DFT results

According to HSE06, KB2SbO6 (space group R-3) has a computed Eg of 5.45 eV.
At the HSE06 level, ordered VMo0.75W0.25 (space group Fmmm, orthorhombic) (remark: without LO-TO splitting) shows a highest-frequency Γ mode without LO–TO splitting of 309 1/cm.
At the PET-OMat-S (machine-learned potential) level, In2SnBi2 (space group C2/m) (remark: without LO-TO splitting) shows a highest-frequency Γ mode without LO–TO splitting of 101 1/cm.
At the PET-OMat-S (machine-learned potential) level, NiSn2 (space group Fm-3m) shows a mean atomic volume of 20.7 Å3/atom.
According to PET-MAD-S 1.6 (machine-learned potential), PdTl2F6 (space group Fm-3m) (-1.5% uniaxial strain along [110]) has a mean atomic volume of 17.4 Å3/atom.
At the r²SCAN level, CaLu3 (space group P-6m2, hexagonal) (remark: doubtful) shows an ab-plane electron-phonon resistivity at room temperature of 112.0 μΩ·cm, a phonon-limited electrical resistivity ρc at room temperature of 224.6 μΩ·cm, an electron-phonon coupling parameter of 0.334 and an electron mean free path (EMFP) at room temperature of 2.594 nm.
According to HSE06, Rh2AuAl (space group P4/mmm) has a mean atomic volume of 14.5 Å3/atom.
According to r2SCAN+SOC, TaRh2 (space group Cmcm) (-3.6% biaxial strain in the (010) plane, other dimensions held) has a computed Eg of 0.00 eV.
At the r²SCAN level, MgLa2ZrO6 (space group C2/m, monoclinic) shows a computed Eg of 4.75 eV.
At the AM05 level, Na3TaS4 (space group I-42m, tetragonal) shows a formation enthalpy of -1.04 eV/atom.
According to LDA, HP3-SiS2 (-3% uniaxial strain along [001]) has a computed Eg of 3.06 eV.
At the PET-OMAD-S (machine-learned potential) level, CaPdAgGa (space group R3m, rhombohedral) shows a mean atomic volume of 20.2 Å3/atom.
At the PBEsol level, ScCuTe2 (space group R3m, rhombohedral) (remark: without LO-TO splitting) shows a highest-frequency Γ mode without LO–TO splitting of 261 1/cm.
According to HLE16, CdP2 (space group Pna21) (-1.5% uniaxial strain along [010]) has an average ε∞ of 7.169 and a polarization-averaged long-wavelength refractive index of 2.678. Experimentally, unstrained CdP2 (P43212) has a refractive index of 3.281 (single crystal, at 632.8 nm, along c, 293 K). Experimentally, unstrained CdP2 (tetragonal) has an electronic permittivity of 8.1 (single crystal, in the basal plane, 300 K, infrared reflectivity oscillator fit).
At the r²SCAN level, TiSi4C5 (space group I-4m2, tetragonal) shows a G_Hill of 120.3 GPa, a VRH Young's modulus of 303.5 GPa, an elastic stiffness coefficient c11 of 468.0 GPa, an elastic stiffness coefficient c12 of 30.24 GPa and an elastic stiffness coefficient c13 of 134.5 GPa.
According to LDA, PbHfO3 (space group R3m, rhombohedral) has a mean atomic volume of 13.8 Å3/atom. Experimentally, PbHfO3 (Pbam) has a volume of 13.97 Å³/atom (diffraction).
At the SevenNet-l3i5 (machine-learned potential) level, KBa2AsO5 (space group Immm) shows a mean atomic volume of 17.2 Å3/atom.
At the r²SCAN level, IrRh2Zn (space group I4/mmm, tetragonal) shows a room-temperature resistivity of 10.2 μΩ·cm.
At the optB86b-vdW level, Fr2AgGaF6 (space group Fm-3m, cubic) (+1.5% biaxial strain in the (111) plane) shows a mean atomic volume of 17.9 Å3/atom.
According to LDA, Ta2Ru (space group P4/mmm) has a formation enthalpy of -0.26 eV/atom.
At the GFN1-xTB (tight binding) level, PtS (space group P42/mmc) (+2.25% shear strain between [110] and [001]) (remark: doubtful: it relaxed to a cell whose proportions differ from the given one's by over 8%; without LO-TO splitting) shows a highest-frequency Γ mode without LO–TO splitting of 370 1/cm.
According to HSE06, MgZn5S5Se (space group Cm) has a computed Eg of 3.20 eV.
At the PET-MAD-S 1.6 (machine-learned potential) level, ScPt3Al2 (space group P4/mmm, tetragonal) (remark: without LO-TO splitting) shows a highest-frequency Γ mode without LO–TO splitting of 324 1/cm.
At the HSEsol level, VAu5 (space group P2/m, monoclinic) (-0.75% biaxial strain in the (001) plane) shows a computed Eg of 0.00 eV.